Calculated properties

crystal & symmetry & case & expt. & theory & remark & result \\
\hline
GeSn₃O₈ & Pmmm, No. 47 & - & - & DFT (r2SCAN) & - & Hill shear modulus 103.7 GPa; Young's modulus E in the Hill approximation 267.9 GPa; Hill-averaged Poisson ratio 0.292; longitudinal wave speed c_L in a polycrystal 7.251 km s⁻¹; transverse acoustic velocity v_T in polycrystalline form 3.929 km s⁻¹; θ_D^el 578.7 K \\
BiPb₄Au₄Sb₃ & P4̄3m, No. 215 & - & - & PET-OMAD-S (machine-learned potential) & - & ΔH_f -0.04 eV/atom \\
1T-hafnium disulfide & - & +2% uniaxial strain along [1-100] & unstrained HfS2 (CdI2-type layered hexagonal, P-3m1): band gap 2.01 eV (single crystal, 300 K, optical absorption) & GW (G0W0 from HSE06) & - & calculated band gap 2.18 eV \\
Ti₂CuAs₃ & P4̄m2, No. 115 & on the lattice of CuHf2As3 & - & PET-OMat-S (machine-learned potential) & without LO-TO splitting & maximum zone-center phonon frequency (no LO-TO splitting) 207 cm-1 \\
PtIrScMg & F4̄3m, No. 216 & - & - & DFT (r2SCAN) & - & mean Fermi velocity ⟨v_F⟩ 4.705 10⁵ m/s; Hill shear modulus 36.90 GPa; Young's modulus E in the Hill approximation 102.7 GPa; single-crystal elastic constant C11 167.9 GPa; single-crystal elastic constant C12 151.5 GPa; single-crystal elastic constant C44 87.66 GPa \\
Pt₂Te₂SeS & Pm, No. 6 & - & - & DFT (PBEsol) & doubtful: it relaxed to a cell whose proportions differ from the given one's by over 8% & frequency of the lowest Γ-point optical mode (negative values denote imaginary frequencies) 86.90 cm-1; λ_e-ph 0.281; electron mean free path λ (300 K) 9.329 nm \\
AlGaIn₂P₄ & Amm2, No. 38 & - & - & DFT (LDA) & - & ΔH_f -0.36 eV/atom \\
Zn₂Mg₂S₃Te & P3m1, No. 156 & - & - & DFT (PBEsol) & - & atomic volume 23.0 Å3/atom \\
NaLiSeO4 & I-4 & - & - & DFT (PBEsol) & - & electron effective mass 0.67 m_e \\
Ca3PbSe4 & Pmmm & - & - & PET-OMat-S (machine-learned potential) & - & ΔH_f -1.65 eV/atom \\
Bi₆Y₃LuLa₂ & C2/m, No. 12 & - & - & DFT (r2SCAN) & - & atomic volume 33.1 Å3/atom \\
YLa₂Cl₃ & C2/m, No. 12 & - & - & optPBE-vdW & - & ΔH_f -1.64 eV/atom \\
WMo & Cmme & - & - & DFT (r2SCAN) & - & D_calc 14.67 g/cc; nearest-neighbor distance averaged over all atoms 2.736 angstrom; cell parameter a 3.160 angstrom; cell parameter along the b axis 4.480 angstrom; lattice constant c 8.949 angstrom; mean bond length between the W site and its 14 nearest neighbours 2.924 angstrom \\
AlGaScN₃ & I4mm, No. 107 & -1.6% uniaxial strain along [001] & - & DFT (r2SCAN) & doubtful: two programs disagree under PBEsol & d_max from Ga to its first coordination shell 2.174 angstrom \\
SnAuSb & F4̄3m, No. 216 & - & - & DFT (LDA) & - & mean Fermi velocity ⟨v_F⟩ 7.021 10⁵ m/s; Hill shear modulus 11.10 GPa; Young's modulus E in the Hill approximation 31.84 GPa; single-crystal elastic constant C11 113.6 GPa; single-crystal elastic constant C12 64.80 GPa; single-crystal elastic constant C44 6.13 GPa \\
W₃MoS₈ & P6̄m2, No. 187 & - & - & rVV10 & - & frequency of the lowest Γ-point optical mode (negative values denote imaginary frequencies) 121.4 cm-1 \\
W₂VHf & Cmmm, No. 65 & - & - & BEEF-vdW & - & atomic volume 16.6 Å3/atom \\
PdMgSrGe₂ & I4̄m2, No. 119 & - & - & hybrid DFT (HSE06) & - & atomic volume 20.8 Å3/atom \\
TiLaO & P4/nmm, No. 129 & - & - & MACE-MPA-0 (machine-learned potential) & - & single-crystal elastic constant C44 37.13 GPa; Hill-averaged Poisson ratio 0.318; longitudinal wave speed c_L in a polycrystal 5.047 km s⁻¹; transverse acoustic velocity v_T in polycrystalline form 2.609 km s⁻¹; θ_D^el 333.9 K \\
Al₂Sc₂YN₅ & Cm, No. 8 & - & - & MVS & - & electron effective mass 0.34 m_e \\
Mn3ReGa4Si4 & I4mm & - & - & DFT (PBEsol) & - & atomic volume 12.5 Å3/atom \\
V2AlC & R-3m & - & - & PBEsol+DMFT & - & highest long-lived on-site d-electron moment in the paramagnetic (PM) phase 0.219 Bohr magnetons; highest instantaneous on-site magnetic moment of the d electrons 1.801 Bohr magnetons; quasiparticle mass enhancement 1.247 \\
HfPdCu & P4/nmm & - & - & DFT (r2SCAN) & - & calculated band gap 0.00 eV \\
NiRu₂Mo & P4/mmm, No. 123 & - & - & DFT (PBEsol) & without LO-TO splitting & maximum zone-center phonon frequency (no LO-TO splitting) 223 cm-1 \\
ZnAgSrGe₂ & I4̄m2, No. 119 & - & - & r2SCAN+SOC & - & density of states N(E) averaged over approximately E_F ± 0.2 eV 0.210 states/eV per atom \\
AlIn₅P₄As₂ & P3m1, No. 156 & +2.4% biaxial strain in the (0001) plane & - & GW (G0W0 from HSE06) & - & calculated lowest direct band-gap energy E_dir 1.287 eV \\
Hf₃Te₂ & I4/mmm, No. 139 & - & - & DFT (LDA) & - & density of states N(E) averaged over approximately E_F ± 0.2 eV 0.528 states/eV per atom \\
B2Al2NAs3 & C2 & - & - & AFQMC & - & cohesive energy (E_coh) 4.393 eV/atom \\
ZnNiRuY₂ & Imm2, No. 44 & +2% biaxial strain in the (001) plane & - & MACE-MPA-0 (machine-learned potential) & - & strain-induced change in total energy 6.063 meV atom⁻¹; average in-plane stress (tensile positive) 2.413 GPa \\
RbTlPdF3Br & Pm & - & - & PET-OMat-S (machine-learned potential) & - & atomic volume 24.2 Å3/atom \\
Mo₂SiGe & P2/m, No. 10 & - & - & DFT (PBEsol) & - & density of states N(E) averaged over approximately E_F ± 0.2 eV 0.824 states/eV per atom; mean Fermi velocity ⟨v_F⟩ 5.276 10⁵ m/s; Hill shear modulus 60.16 GPa; Young's modulus E in the Hill approximation 163.8 GPa; Hill-averaged Poisson ratio 0.361; longitudinal wave speed c_L in a polycrystal 5.793 km s⁻¹ \\
SrTiF6 & Fm-3m & - & - & DFT (r2SCAN) & - & atomic volume 19.7 Å3/atom \\